{"compound": "Y2TaNbO8", "space_group": "P2", "method": "HSE06", "highest Γ-point phonon frequency of the simulation cell [cm⁻¹]": 826.5, "alloy formation enthalpy from the P2/c parent compounds YTaO4 and YNbO4 [meV per atom]": 0.325}
{"compound": "PdZn2", "space_group": "Fm-3m, #225", "method": "r2SCAN", "cell volume per atom [Å3/atom]": 16.9}
{"compound": "VMoSi4", "space_group": "C2/m", "method": "PET-OMAD-S (machine-learned potential)", "remark": "without LO-TO splitting", "maximum zone-center phonon frequency (no LO-TO splitting) [cm⁻¹]": 420}
{"compound": "TaMo2SiC4", "space_group": "P3m1, #156", "method": "PBEsol", "DOS near E_F (about ±0.2 eV) [states/eV per atom]": 0.241, "Hill-averaged shear modulus G_H [GPa]": 57.59, "VRH Young's modulus [GPa]": 158.9, "c11 [GPa]": 321.0, "c13 [GPa]": 167.2, "c33 [GPa]": 253.0}
{"compound": "Zr4AlSiN2", "space_group": "P-6m2", "method": "r2SCAN+rVV10", "computed band-gap energy [eV]": 0.00}
{"compound": "GaBiSe", "space_group": "P21/m, #11", "method": "rVV10", "Hill-averaged shear modulus G_H [GPa]": 9.91, "VRH Young's modulus [GPa]": 25.70, "VRH Poisson's ratio": 0.296}
{"compound": "In2SnS", "space_group": "I-42d, #122", "method": "PET-OMAD-S (machine-learned potential)", "c44 [GPa]": 20.52, "VRH Poisson's ratio": 0.349, "longitudinal sound velocity v_l (polycrystalline) [km s⁻¹]": 3.445, "S-wave velocity of the polycrystalline material [km s⁻¹]": 1.658, "Debye temperature from elastic constants [K]": 177.6}
{"compound": "dialuminum triselenide", "space_group": "Imm2, #44", "method": "r2SCAN", "bulk elastic modulus [GPa]": 33}
{"compound": "Cs4Na2Li2TeSe3", "space_group": "Fmm2, #42", "method": "PBEsol", "ΔE_f [eV per atom]": -1.11}
{"compound": "CsAgCdO2", "space_group": "C2/m", "method": "r2SCAN", "lowest zone-centre optic mode frequency (negative when imaginary) [cm⁻¹]": 12.46}
{"compound": "MgHfSe3", "space_group": "R-3, #148", "method": "PBEsol", "c13 [GPa]": 44.36, "c33 [GPa]": 103.5, "c44 [GPa]": 28.47, "VRH Poisson's ratio": 0.305, "longitudinal sound velocity v_l (polycrystalline) [km s⁻¹]": 4.066, "S-wave velocity of the polycrystalline material [km s⁻¹]": 2.153}
{"compound": "Cs2TeSOF4", "space_group": "Cm, #8", "method": "HSE06", "remark": "doubtful: it includes the strain energy of another functional's geometry", "ΔE_f [eV per atom]": -1.90}
{"compound": "Ti2Zr2GeSi", "space_group": "P4mm, #99", "method": "LAK", "remark": "doubtful: the average over energy may be far from the value at the Fermi level itself, and can even change the other way", "DOS near E_F (about ±0.2 eV) [states/eV per atom]": 0.764}
{"compound": "Au2N2C2SO", "space_group": "Pm", "system": "+1% biaxial strain in the (001) plane", "method": "HSE06+D3", "remark": "doubtful: two programs disagree under rVV10", "unit cell dimension b [angstrom]": 6.522, "unit-cell parameter c [angstrom]": 6.531}
{"compound": "niobium(III) nitride", "space_group": "I41md, #109", "system": "-1.2% biaxial strain in the (001) plane", "method": "mBJ", "computed band-gap energy [eV]": 0.27, "experimental value": "unstrained NbN (Fm-3m): band gap 0 eV (a metal, no gap)"}
{"compound": "HfV5W2", "space_group": "I4/mmm, #139", "method": "PET-MAD-S 1.6 (machine-learned potential)", "remark": "without LO-TO splitting", "maximum zone-center phonon frequency (no LO-TO splitting) [cm⁻¹]": 296}
{"compound": "Li2MgZnH6", "space_group": "R3, #146", "system": "at 12 GPa", "method": "GW (G0W0 from PBE)", "computed band-gap energy [eV]": 4.65}
{"compound": "Cr3PtN", "space_group": "Pm-3m, #221", "method": "r2SCAN", "remark": "not the ground state; doubtful", "lowest zone-centre optic mode frequency (negative when imaginary) [cm⁻¹]": -108.4}
{"compound": "Cd3PbSe4", "space_group": "R3m", "system": "on the lattice of Cd3HgSe4", "method": "SevenNet-0 (machine-learned potential)", "remark": "without LO-TO splitting", "maximum zone-center phonon frequency (no LO-TO splitting) [cm⁻¹]": 189}
{"compound": "Cu2ZnSiSSe3", "space_group": "Cm", "system": "+0.8% biaxial strain in the (001) plane", "method": "PBEsol", "cell volume per atom [Å3/atom]": 20.0}
{"compound": "Pd7Fe", "space_group": "Fm-3m, #225", "method": "r2SCAN+rVV10", "magnetic moment per atom [μB per atom]": 0.76}
{"compound": "ordered InSe0.75S0.25", "space_group": "R3m, #160", "method": "HSE06+D3(BJ)", "computed band-gap energy [eV]": 1.25}
{"compound": "Al3TaO7", "space_group": "C2221", "method": "r2SCAN", "lowest zone-centre optic mode frequency (negative when imaginary) [cm⁻¹]": -271.7, "direction-averaged optical dielectric constant": 3.977, "zero-frequency electronic refractive index (directional average)": 1.994}
{"compound": "α-mercury(II) sulfide", "system": "+3% biaxial strain in the (0001) plane", "method": "r2SCAN+D3(BJ)", "remark": "doubtful: two programs disagree under rev-vdW-DF2", "a-axis lattice constant [angstrom]": 4.310, "experimental value": "unstrained HgS (α, cinnabar, P3121): a = 4.149, c = 9.495 Å"}
{"compound": "RhPt2Zn4", "space_group": "I4/mmm", "method": "PET-OMat-S (machine-learned potential)", "remark": "doubtful: it relaxed to a cell whose proportions differ from the given one's by over 8%; without LO-TO splitting", "maximum zone-center phonon frequency (no LO-TO splitting) [cm⁻¹]": 239}
{"compound": "rhombohedral aluminum trifluoride", "method": "OFR2", "ΔE_f [eV per atom]": -3.52, "experimental value": "formation enthalpy -1510 kJ/mol, or -3.913 eV/atom (trigonal, 298.15 K)"}
{"compound": "perovskite bismuth indate", "space_group": "Pna21, #33", "system": "+1.2% biaxial strain in the (001) plane", "method": "AM05", "computed band-gap energy [eV]": 2.89}
{"compound": "Ge2BiInTe5", "space_group": "Cm, #8", "method": "HSE06", "ΔE_f [eV per atom]": -0.15}
{"compound": "ordered Sr0.75Ca0.25O", "space_group": "Cmmm, #65", "method": "rigid-ion Morse (force field)", "cell volume per atom [Å3/atom]": 16.1}
{"compound": "In2Ga2P3As", "space_group": "Cmm2, #35", "system": "on the lattice of In2Ga2P3Sb", "method": "HISS+SOC", "computed minimum vertical band gap [eV]": 1.356}
{"compound": "TiCoGe", "space_group": "P-62m, #189", "system": "+3.6% biaxial strain in the (0001) plane, other dimensions held", "method": "PBEsol", "lowest zone-centre optic mode frequency (negative when imaginary) [cm⁻¹]": -55.39}
{"compound": "Po3TeSe8", "space_group": "P2/m, #10", "method": "PET-MAD-S 1.6+D3(BJ) (machine-learned potential)", "ΔE_f [eV per atom]": -0.13}